Computed values

Crystal; Space group; System; Theory; Formation energy [eV/atom]; measured
Heusler Co2MnGa; Fm-3m; -; r2SCAN; -0.22; formation enthalpy -120 kJ/mol, or -0.312 eV/atom (powder, 298 K, high-temperature direct synthesis calorimetry)
PtPbS; P2_13; -; HSE06+D3; -0.47; -
IrKS2; P6_3/mmc; -; r²SCAN+rVV10; -0.88; -
V2NiS4; Fd-3m; -; r2SCAN; -0.99; -
MgSrSi; P4/nmm; -; PBE; -0.41; -
Au4LaLiO8; I-4; -; r2SCAN; -1.11; -
MnNi6O7; R-3; -; r²SCAN+U; -1.33; -
VMn2OF5; P1; -; r²SCAN+U; -2.85; -
RbTbS2; I4/mcm; -; r²SCAN+rVV10; -1.90; -
Pt2PdB2; P6_3/mmc; -; r2SCAN; -0.21; -
Be2Ni4Ta; P4_2/mnm; -; r2SCAN; -0.22; -
Te3O8; C2; -; r2SCAN; -0.96; -
CsSbCl6; C2/c; without spin polarization; PBE; -1.13; -
Pb3Zr5; P6_3/mcm; -; r2SCAN; -0.38; formation enthalpy -404 kJ/mol (give or take 0.032, by direct synthesis calorimetry)
RbBr7; Cm; -; r²SCAN+rVV10; -0.50; -
CoO3H2; P2_12_12_1; -; r²SCAN+U+rVV10; -0.91; -